CaSnN₂ (calcium tin nitride) [P4/nmm] by mBJ -> computed band gap 1.71 eV [measured: CaSnN2 (R-3m): band gap = 2.3 eV (UV-vis diffuse reflectance)]
HfVSi2O7 [C2], at 4.5 GPa by HISS -> volume 11.3 Å³/atom
Li₂O (lithium oxide) [Fm3̄m], (110)-plane biaxial strain: +0.8% by PBEsol -> lowest optical phonon at the zone centre (negative if imaginary) 423.0 cm⁻¹, mean electronic relative permittivity 2.948, long-wavelength refractive index (mean over directions) 1.717 [measured: unstrained Li2O (Fm-3m): electronic permittivity = 2.68 (infrared reflectivity), refractive index = 1.644 (at 589.3 nm, 293 K)]
Na₂TlPBr₆ [R3̄] by MACE-MPA-0 (machine-learned potential) -> elastic constant C44 4.87 GPa, Poisson's ratio (Hill average) 0.265, longitudinal speed of sound in a polycrystal 2.276 km/s, transverse speed of sound in a polycrystal 1.287 km/s, elastic Debye temperature 130.7 K
MnCo [Pmma], at 8 GPa by LDA (VWN) -> density of states within about 0.2 eV of the Fermi level 0.949 states/eV per atom, mean Fermi velocity 2.884 10⁵ m/s
HgZn₃Se₂Te₂ [P3m1] by HSE06 -> computed band gap 0.54 eV
Cu₅In intermetallic [C2/m], (001)-plane biaxial strain: -3% by r2SCAN+SOC -> density of states within about 0.2 eV of the Fermi level 0.292 states/eV per atom
Ba2Ag5BiSe5S [Cm] by r2SCAN -> volume 25.9 Å³/atom
NaMoAl₂F₆ (sodium molybdenum aluminum fluoride) [Fm3̄m], lattice parameters set to NaMoTl₂F₆ values by HSE06 (remark: without LO-TO splitting) -> highest zone-center phonon 523 cm-1
LaScCS [R3m] by r2SCAN -> density 4.922 g/cm³, mean distance to the nearest neighbour 2.556 Å, lattice constant a 3.714 Å, lattice constant c 19.31 Å, mean distance from the La site to its 6 nearest neighbours 2.813 Å
CoNi5 [P4/mmm], +0.8% uniaxial strain along [110] by HSE03 (remark: doubtful: the cell isn't fully relaxed) -> computed band gap 0.00 eV
CuAu-I-type PtMn, +2.25% biaxial strain parallel to (110), zero out-of-plane strain by PBEsol+DMFT -> largest lasting moment of a d shell in the paramagnet 4.014 μB, largest instantaneous moment of a d shell 4.107 μB
Ba₂N₂H [C2/c] by vdW-DF2 (remark: without LO-TO splitting) -> highest zone-center phonon 1102 cm-1
VNi [P21/m], +1.6% uniaxial strain along [010], other dimensions held by r2SCAN -> density of states within about 0.2 eV of the Fermi level 1.189 states/eV per atom, mean Fermi velocity 2.536 10⁵ m/s, energy relative to the unstrained cell 3.606 meV/atom, uniaxial stress, positive in tension 5.974 GPa
Sc₄Au₆CuAg intermetallic [I4mm] by MACE-MPA-0 (machine-learned potential) -> volume 18.5 Å³/atom
Ta₂NbB₄ (tantalum niobium boride) [Immm] by HSE06 -> formation energy -0.90 eV/atom
Cd₅HgTe₆ (cadmium mercury telluride) [P31m] by HSE06 -> electron effective mass 0.09 m_e
LuNi₂Si₂ (lutetium nickel silicide) [I4/mmm], +2% [100] uniaxial strain, lateral dimensions fixed by r2SCAN -> density of states within about 0.2 eV of the Fermi level 0.569 states/eV per atom, energy relative to the unstrained cell 4.280 meV/atom, uniaxial stress, positive in tension 4.850 GPa
TaNbAsP [Cm] by LDA -> volume 16.1 Å³/atom
Cu₂CdSnSe₂Te₂ [Fmm2] by rSCAN -> density of states within about 0.2 eV of the Fermi level 0.041 states/eV per atom
SrMg₂Si₂ (strontium magnesium silicide) [I4/mmm], lattice parameters set to BaMg₂Si₂ values by r2SCAN -> mean distance to the nearest neighbour 2.795 Å, mean distance from the Sr site to its 16 nearest neighbours 3.557 Å
ordered In₀.₇₅Al₀.₂₅P [P4̄m2] by PET-OMat-S (machine-learned potential) -> mean lattice thermal conductivity at 300 K 30.10 W/(m K), lattice thermal conductivity across the c axis at 300 K 34.22 W/(m K), lattice thermal conductivity along the c axis at 300 K 21.87 W/(m K), mean lattice thermal conductivity at 300 K with a single isotope of each element 30.20 W/(m K)
SrAg2SiS4 [I222] by PBEsol -> computed band gap 0.62 eV [measured: SrAg2SiS4 (tetragonal Ag2BaGeS4 type, I-42m): band gap = 2.08 eV (powder, diffuse reflectance)]
Co3Ge [Pm-3m] by r2SCAN -> lattice constant a 3.592 Å, density 8.940 g/cm³, mean distance to the nearest neighbour 2.540 Å
PdAuNi₂Sn₈ intermetallic [I4/mmm] by HSE06 -> longitudinal speed of sound in a polycrystal 3.788 km/s, transverse speed of sound in a polycrystal 1.762 km/s, elastic Debye temperature 211.1 K
ordered Mg₃Ga₀.₅Al₀.₅ [P4/mmm] by mBEEF -> volume 20.4 Å³/atom
Cs₃F₂Br [P3̄m1] by SevenNet-0+D3(BJ) (machine-learned potential) -> lowest optical phonon at the zone centre (negative if imaginary) 36.81 cm⁻¹
GeSi₂ [Imma], (001)-plane biaxial strain: -2% by GFN1-xTB (tight binding) -> volume 22.2 Å³/atom
MgGa2Se2Te2 [C2], -1% biaxial strain in the (100) plane by r2SCAN -> energy relative to the unstrained cell 0.986 meV/atom, mean in-plane stress, positive in tension -0.552 GPa
B1 AlN, -3.6% biaxial strain parallel to (001), zero out-of-plane strain by PBEsol (remark: without LO-TO splitting) -> highest zone-center phonon 607 cm-1 [measured: AlN (F-43m): highest zone-centre phonon = 646 cm⁻¹ (film, infrared spectroscopic ellipsometry)]
corundum V2O3 [R-3c], -2% biaxial strain in the (11-20) plane by PET-OMat-S (machine-learned potential) (remark: doubtful: it relaxed to a cell whose proportions differ from the given one's by over 8%) -> lowest optical phonon at the zone centre (negative if imaginary) 211.5 cm⁻¹
C49 HfSi₂ [Cmcm], (010)-plane biaxial strain: +1.5% by PET-OMat-S (machine-learned potential) -> lowest optical phonon at the zone centre (negative if imaginary) 101.0 cm⁻¹